Computed values

[PBEsol] V8O15 (P-1), +1.5% uniaxial strain along [010] (remark: doubtful: the smearing may have much effect on the result): net spin moment = 0.43 μ_B/atom
[r2SCAN] orthorhombic K2HfHF5 (Amm2), at 16 GPa: E_onset (α = 10 μm⁻¹) = 6.333 eV, optical reflectivity at a wavelength of 589 nm = 6.244 %, refractive index at a wavelength of 589 nm = 1.666, imaginary refractive index (589 nm) = 0.000, imaginary refractive index (193 nm) = 0.266
[PBEsol] tetragonal ErTi2Ga4 (I4/mmm), +1.5% biaxial strain in the (001) plane: calculated energy gap = 0.00 eV
[PBEsol] trigonal Pu2O2S (P-3m1): volume = 16.5 Å3/atom [experiment: volume 18.13 Å³/atom (diffraction)]
[MACE-MPA-0 (machine-learned potential)] Lu2Hf2O7 (C2/m): arithmetic mean of the Voigt and Reuss shear moduli = 38.87 GPa, E_VRH = 105.4 GPa, ν_H = 0.356, aggregate compressional wave velocity V_P = 4.713 km s⁻¹, transverse acoustic velocity v_T in polycrystalline form = 2.230 km s⁻¹, Debye temperature from elastic constants = 297.6 K
[LC-ωPBE] thortveitite (Sc2Si2O7) (C2/m), at 10 GPa: E_onset (α = 10 μm⁻¹) = 13.08 eV, optical reflectivity at a wavelength of 589 nm = 4.743 %, refractive index at a wavelength of 589 nm = 1.557, imaginary refractive index (589 nm) = 0.000, refractive index at a wavelength of 193 nm = 1.611, imaginary refractive index (193 nm) = 0.000 [experiment: Sc2Si2O7 (thortveitite, C2/m) at ambient pressure: refractive index 1.809 (single crystal, at 589 nm, greatest principal value)]
[PBEsol] monoclinic Fe2Pd5 (C2/c), -1.6% uniaxial strain along [010]: a = 12.11 Å, lattice constant b = 4.565 Å, unit cell dimension c = 7.032 Å, ρ = 11.03 g/cm3, mean nearest-neighbour (NN) spacing = 2.612 Å, smallest first-neighbour distance of palladium = 2.603 Å
[PET-OMAD-S (machine-learned potential)] HgZn3Se3Te (Imm2): lowest Γ-point phonon frequency excluding acoustic modes (imaginary reported as negative) = 26.17 cm-1
[PET-OMAD-S (machine-learned potential)] hexagonal YIr2Zn3 (P6/mmm): E_form = -0.44 eV per atom
[HSE06] triclinic C10H22MnN4O16P4 (P-1): net spin moment = 0.09 μ_B/atom
[r2SCAN+SOC] rhombohedral W4Mo3 (R-3m): density of states within about 0.2 eV of the Fermi energy = 0.448 states/eV per atom
[r2SCAN] cubic CdPtSn (F-43m): E_form = -0.44 eV per atom
[PBEsol] orthorhombic Cr5Fe3 (Cmmm): net spin moment = 0.68 μ_B/atom
[LDA] tetragonal Ir2NiCuAl2 (P4mm): density of states within about 0.4 eV of the Fermi energy = 0.539 states/eV per atom
[r2SCAN] tetragonal Pu3Al (P4mm), +1.2% biaxial strain in the (001) plane: net spin moment = 0.00 μ_B/atom
[MACE-MPA-0 (machine-learned potential)] cubic Ag3PSe4 (P-43m): volume = 26.0 Å3/atom
[BEEF-vdW] rhombohedral Sr3Bi2Se6 (R-3m): conduction-band effective mass = 0.27 m₀
[r2SCAN] orthorhombic FrRbMnF5 (Pmmm): E_form = -3.02 eV per atom
[MS2] beta-PdCu: density of states within about 0.2 eV of the Fermi energy = 0.982 states/eV per atom, average Fermi velocity = 3.175 10⁵ m/s
[PBEsol] orthorhombic Rb2CuAgHfTe4 (C222), at 4 GPa: volume = 28.2 Å3/atom
[r2SCAN+rVV10] Fe2Se3O12 (P21/c) (remark: not the ground state): volume = 13.2 Å3/atom
[WC] tetragonal TiNbCu4Al2 (P4/mmm): density of states within about 0.4 eV of the Fermi energy = 0.606 states/eV per atom, near-E_F spin polarization = 1.34 %, largest atomic spin magnetic moment = 0.489 Bohr magnetons
[r2SCAN] tetragonal Sn2HgBi2 (I4/mmm): a = 5.064 Å, unit cell dimension c = 14.14 Å, ρ = 7.841 g/cm3, mean nearest-neighbour (NN) spacing = 3.267 Å
[r2SCAN] orthorhombic MnCoNi14 (Amm2), -1.2% uniaxial strain along [010]: longest center-to-vertex distance in the Co coordination polyhedron = 2.493 Å, mean transverse strain ε_trans = 0.334 %
[HSE06] tetragonal BeMnO2 (I-42d), on the lattice of BeMgO2: net spin moment = 1.25 μ_B/atom
[mBEEF] FeBr3 (R-3): largest atomic spin magnetic moment = 3.906 Bohr magnetons [experiment: ordered moment 4.9 μB (single crystal, for Fe, 4.8 K, single-crystal neutron diffraction)]
[TASK] Lu2CCl2 (R-3m), at 2 GPa: conduction-band effective mass = 0.52 m₀
[SCAN0] rhombohedral HgZn2S2Se (R3m): calculated smallest direct gap = 1.865 eV
[r2SCAN] orthorhombic ordered HgSe0.125Te0.875 (Pmm2): volume = 34.8 Å3/atom
[r2SCAN] Ga4AlP5 (R3m), +2.4% biaxial strain in the (0001) plane: conduction-band effective mass = 0.20 m₀
[PET-OMat-S (machine-learned potential)] KAcFeH6 (P3m1): volume = 11.8 Å3/atom
[LDA] L12 TaRh3 (Pm-3m): E_form = -0.63 eV per atom